Calculated properties

compound & symmetry & case & experiment & functional & remark & volume [Å3/atom] \\
\hline
Mo$_3$PtS$_4$Te$_4$ & R3m & - & - & DFT (PBEsol) & - & 22 \\
VCo$_3$B$_2$ & P6/mmm & - & - & hybrid DFT (HSE06) & - & 9 \\
h-BN & - & - & volume 9.04 Å³/atom (diffraction) & optB88-vdW & - & 9 \\
Ni$_2$CoSn & F$\bar{4}$3m & - & - & DFT (PBEsol) & - & 12 \\
In3Ga2BAs6 & P3m1 & - & - & DFT (PBEsol) & - & 24 \\
Hf2O & P42/mnm & - & - & PET-MAD-S 1.6 (machine-learned potential) & - & 15 \\
Na$_2$SiSe$_3$ & Cmc2$_1$ & +1% biaxial strain parallel to (001) & - & PET-OMat-S+D3(BJ) (machine-learned potential) & - & 27 \\
SrCa4O5 & C2/m & - & - & DFT (PBEsol) & - & 14 \\
Sn5OSe4 & C2/m & at 3 GPa & - & PET-OMAD-S (machine-learned potential) & - & 23 \\
SrZnTi$_2$N$_4$ & P4mm & - & - & DFT (r2SCAN) & - & 13 \\
CsNaCd$_2$P$_2$ & P4mm & - & - & DFT (r2SCAN) & - & 28 \\
CaAg$_2$SnS$_4$ & I222 & - & - & PET-OMAD-S (machine-learned potential) & doubtful: it relaxed to a cell whose proportions differ from the given one's by over 8% & 22 \\